Task: estimate the r2SCAN result for Al6SbAsTe4 (space group C2/m).
Answer: compression modulus 62 GPa

Task: estimate the rev-vdW-DF2 result for Fr2Au6Se3S (space group Cm) (remark: doubtful: it includes the strain energy of another functional's geometry).
Answer: mixing energy relative to FrAu3Se2 and FrAu3S2 in the P-3m1 structure 1.5 meV atom⁻¹

Q: What does r2SCAN+D3(BJ) give for Mg2Cd2Zn2Se3S3 (space group P1) (remark: doubtful: it includes the strain energy of another functional's geometry)?
A: The E_form is -1.09 eV/atom.

Task: estimate the HSE06 result for MgAu2Zn (space group P4/mmm) (remark: doubtful).
Answer: Fermi velocity averaged over the Fermi surface 15.22 10⁵ m/s

Experiment gives Ga2S3 (Cc) a volume of 21.34 Å³/atom (294 K, diffraction).
Task: estimate the BEEF-vdW result for monoclinic Ga2S3.
Answer: V/N 23.0 Å3/atom

Task: estimate the rVV10 result for 2H-VTe2 (remark: without LO-TO splitting).
Answer: ω_max(Γ) 272 cm⁻¹

In experiments on unstrained Y2GeO5 (C2/c), the volume is 14.09 Å³/atom (300 K, diffraction).
Task: estimate the PBEsol result for Y2GeO5 (space group Cmc21) (+2% biaxial strain parallel to (001)).
Answer: V/N 13.6 Å3/atom

Q: What does r2SCAN give for Sr6S5Se (space group C2/m)?
A: The average high-frequency dielectric constant is 4.344 and the directionally averaged long-wavelength refractive index is 2.084.

Q: What does r2SCAN give for LiVPtZn (space group F-43m)?
A: The theoretical density is 9.899 g/cm^3, the average nearest-neighbor distance ⟨dNN⟩ is 2.588 Å, the length of lattice vector a is 5.978 Å and the average V-site bond length (8 nearest neighbors) is 2.588 Å.

Task: estimate the LDA result for HfTi2 (space group P-62m) (remark: doubtful: it includes the strain energy of another functional's geometry).
Answer: E_form 0.06 eV/atom

Q: What does rev-vdW-DF2 give for Sr2SeTe (space group P4/mmm)?
A: The E_form is -1.95 eV/atom.

Q: What does r2SCAN give for CsRb2TaSe4 (space group I-42m)?
A: The V/N is 38.1 Å3/atom.

Q: What does r2SCAN give for ZrAgIn (space group Cmcm)?
A: The electronic density of states near the Fermi level (within about 0.4 eV) is 0.643 states/eV per atom.

Q: What does PET-OMat-S (machine-learned potential) give for MgSnN2 (space group R3m)?
A: The stiffness matrix element C44 is 48.30 GPa, the Poisson's ratio νH in the Hill approximation is 0.274, the polycrystalline longitudinal elastic wave velocity vl is 6.236 km/s, the vt (polycrystal) is 3.480 km/s and the θD^el is 473.2 K.

Task: estimate the vdW-DF-C09 result for MgHg2Zn2S5 (space group I-4m2).
Answer: CBM effective mass 0.12 mₑ

Q: What does r2SCAN give for CsKNb2O6 (space group R3m)?
A: The highest Γ-point phonon frequency of the simulation cell is 857.4 cm⁻¹.